First-principles data

MnCuLiO3 (C2/m) by PBE+U -> magnetic moment 0.00 μ_B/atom
Ag2PbTiO4 (P-3m1), at 4 GPa by LDA -> magnetic moment 0.08 μ_B/atom
NbAlCr2Se6 (R3) by rSCAN -> magnetic moment 0.40 μ_B/atom
CrWTaN3 (P3m1) by WC (remark: doubtful: the result may owe much to the strain of another method's geometry) -> magnetic moment 0.30 μ_B/atom
AlFeMnAs (P2_1), +2% [100] uniaxial strain by LDA -> magnetic moment 0.73 μ_B/atom
Fe3Mn (P4/mmm) by PBE -> magnetic moment 1.78 μ_B/atom
Cr2PtO4 (Imma) by r2SCAN -> magnetic moment 0.94 μ_B/atom
Mn4HgPb (P-6m2), +2.4% biaxial strain in the (10-10) plane by PBEsol -> magnetic moment 0.04 μ_B/atom
VSn2 (P6422), +3.6% uniaxial strain along [0001] by PBE -> magnetic moment 0.26 μ_B/atom
Ni3Co3FeMn (P-4m2), 6 GPa by PBEsol -> magnetic moment 1.32 μ_B/atom
NaFe2O3 (P-3m1), +1.5% uniaxial strain along [1-100], other dimensions held by PBE (remark: not the ground state) -> magnetic moment 1.50 μ_B/atom
L12-ordered Fe3Pd by WC -> magnetic moment 2.07 μ_B/atom
Al2NiCo (Cmcm), +2% (001) biaxial strain by PBE -> magnetic moment 0.13 μ_B/atom
FeVCl6, ultrathin sheet, fixed VFeBr6 cell by PBEsol -> magnetic moment 0.38 μ_B/atom
Fe2LaPbO6 (R32) by PBE -> magnetic moment 0.67 μ_B/atom
CrIr2O6 (P4_2/mnm) by r2SCAN -> magnetic moment 0.19 μ_B/atom
FePt2Pd (P4/mmm) by PBEsol (remark: not the ground state) -> magnetic moment 1.09 μ_B/atom
cubic GaMo4Se8, +0.8% (001) biaxial strain by PBE (remark: doubtful: the smearing may have much effect on the result) -> magnetic moment 0.09 μ_B/atom
Pb2Mn3V3 (Pm) by r2SCAN (remark: doubtful) -> magnetic moment 0.84 μ_B/atom
CuGd2O4 (I4/mmm), -1.5% (001) biaxial strain by PBE -> magnetic moment 1.99 μ_B/atom
NaCrSe2 (R-3m), +1.5% shear strain between [0001] and [1-100] by PBEsol -> magnetic moment 0.75 μ_B/atom [experimental value: unstrained NaCrSe2 (R-3m): saturation moment per atom = 0.75 μB (single crystal, in a saturating field, 2 K, SQUID magnetometry)]
FePdCoMn (P4mm) by PBE -> magnetic moment 2.09 μ_B/atom
AlCo (P6_3/mmc), fixed CoCu cell by LAK (remark: doubtful) -> magnetic moment 0.68 μ_B/atom
NiPtFe2 (Cmmm), -3% [001] uniaxial strain by PBEsol -> magnetic moment 1.62 μ_B/atom